Simulation summary

Formula; Symmetry; Method; Cell volume per atom [Å^3/atom]; expt.
VO; Pmmn; HSE06+D3; 9.4; VO (Fm-3m): volume 8.57 Å³/atom (diffraction)
PdIrEu2; Fm-3m; DFT (r2SCAN); 22.0; -
Hf2Tl2O5; C2/m; hybrid DFT (HSE06); 19.6; -
InNaRb2F6; P-3m1; PBE0; 19.9; -